Simulation summary

Calculations on monoclinic Sc$_{2}$GaAlN$_{4}$ (space group C2/m) (at 4 gigapascals) with PET-OMat-S+D3(BJ) (machine-learned potential) yield a volume of 9.9 Å³/atom.
With LDA, we obtain for tetragonal BaWS$_{4}$ (space group I4$_{1}$/amd) a formation energy of -1.12 eV/atom.
With EAM (force field), we obtain for monoclinic ZrTiTa$_{4}$Mo$_{6}$ (space group C2/m) (at 7.5 gigapascals) a lowest optical phonon at the zone centre (negative if imaginary) of 82.21 cm⁻¹.
With HSE06, we obtain for LaCuSn3 (space group I4mm) a density of states within about 0.2 eV of the Fermi level of 0.353 states/eV per atom.
With PBEsol, we obtain for tetragonal MgAgAuGeS$_{4}$ (space group I-4) a mean electron effective mass of 0.13 m_e.
With r2SCAN, we obtain for rhombohedral TiW$_{2}$N$_{3}$ (space group R32) a density of states within about 0.4 eV of the Fermi level of 0.325 states/eV per atom.
Calculations on tetragonal Ag$_{2}$AlBSe$_{4}$ (space group I-4) with LDA (remark: doubtful: it includes the strain energy of another functional's geometry) yield an energy of mixing from AgAlSe2 and AgBSe2 in the I-42d structure of 4.954 meV/atom.
With r2SCAN, we obtain for cubic SrPdF$_{6}$ (space group Fm-3m) ((001)-plane biaxial strain: +3%, cell clamped out of plane) a calculated band gap of 2.58 eV.
With HSE06, we obtain for cubic HfAuGa (space group F-43m) a calculated band gap of 0.85 eV.
With HSE06, we obtain for MgHg3Te4 (space group P-4m2) a volume of 34.9 Å³/atom.
Calculations on Ca2Co3Au (space group R-3m) (+2% biaxial strain in the (10-10) plane, other dimensions held) with PBEsol+DMFT yield a largest lasting moment of a d shell in the paramagnet of 1.081 μB, a largest instantaneous moment of a d shell of 1.640 μB and a mass enhancement of the quasiparticles of 3.942.
As measured, LuVO4 (I41/amd) has a band gap of 3.76 eV (optical absorption). With HSE06, we obtain for scheelite-type LuVO$_{4}$ (space group I4$_{1}$/a) a calculated band gap of 4.18 eV.
With SevenNet-l3i5 (machine-learned potential), we obtain for rhombohedral RbBrF$_{2}$ (space group R-3m) (-1.5% isotropic strain within the (0001) plane) (remark: doubtful: it relaxed to a cell whose proportions differ from the given one's by over 8%) a volume of 27.4 Å³/atom.
With HSE06, we obtain for monoclinic MgGa$_{2}$S$_{2}$Te$_{2}$ (space group C2) a bulk modulus of 35 GPa.
With optPBE-vdW, we obtain for tetragonal Rb$_{2}$Mg$_{2}$SbBi (space group P4mm) a volume of 35.5 Å³/atom.
Calculations on KSnS3 (space group P-1) with r2SCAN+D3(BJ)-ATM yield a volume of 26.6 Å³/atom.
Calculations on triclinic AlSeH (space group P1) (at the lattice parameters of GaSeH) with HSE06+D3(BJ) yield a calculated smallest direct gap of 3.748 eV.
Calculations on L10 AuCu (space group P4/mmm) (-1% uniaxial strain along [110]) with PET-OMat-S (machine-learned potential) (remark: without LO-TO splitting) yield a highest zone-center phonon frequency of 188 cm-1.
Calculations on cubic LiTiPtAl (space group F-43m) with PBEsol yield a lowest optical phonon at the zone centre (negative if imaginary) of 207.4 cm⁻¹, a mean electronic relative permittivity of 20.31, a long-wavelength refractive index (mean over directions) of 4.506 and a birefringence (extraordinary less ordinary index) of 0.000.
Calculations on CsKBrI (space group R3m) (+2% uniaxial strain along [0001]) with MS2 yield a calculated smallest direct gap of 4.425 eV.
Calculations on rhombohedral Cs$_{2}$SnHgBr$_{6}$ (space group R-3) (+1.2% isotropic strain within the (0001) plane) with PBEsol yield a volume of 36.0 Å³/atom.
Calculations on LaYSc2Sb2 (space group Imma) with PBEsol yield a longitudinal speed of sound in a polycrystal of 4.552 km/s, a transverse speed of sound in a polycrystal of 2.545 km/s and an elastic Debye temperature of 284.0 K.
With r2SCAN, we obtain for In4GaAs2P3 (space group R3m) a lowest optical phonon at the zone centre (negative if imaginary) of 36.21 cm⁻¹ and a lattice thermal conductivity across the c axis at 300 K of 19.12 W/(m K).
With r2SCAN, we obtain for β-NbNO a formation energy of -1.99 eV/atom.
Calculations on orthorhombic PbSiO$_{4}$ (space group P222$_{1}$) with HSE06 yield a calculated band gap of 3.04 eV.
With PBEsol, we obtain for monoclinic Ni$_{9}$Cu$_{2}$Ag (space group C2/m) (remark: doubtful: it relaxed to a cell whose proportions differ from the given one's by over 8%) a bulk modulus of 204 GPa.
With LDA, we obtain for monoclinic MgCdZn$_{2}$S$_{3}$Se (space group Cm) a bulk modulus of 71 GPa.
As measured, LaCuO2 (R-3m) has a volume of 18.10 Å³/atom (diffraction). With SCAN+rVV10, we obtain for delafossite LaCuO2 (space group R-3m) a volume of 17.8 Å³/atom.
Calculations on orthorhombic MnFeNi (space group Imm2) with SevenNet-0 (machine-learned potential) yield a formation energy of 0.06 eV/atom.
With PBEsol, we obtain for NbSi2C3 (space group I-4m2) a bulk modulus of 207 GPa.
Calculations on cubic RbMgCl$_{3}$ (+0.5% isotropic strain within the (110) plane) with r2SCAN yield a lowest optical phonon at the zone centre (negative if imaginary) of 70.83 cm⁻¹, a mean electronic relative permittivity of 2.700 and a long-wavelength refractive index (mean over directions) of 1.643.
With TPSS, we obtain for Y3Sc2InN6 (space group Cmmm) a calculated band gap of 0.46 eV.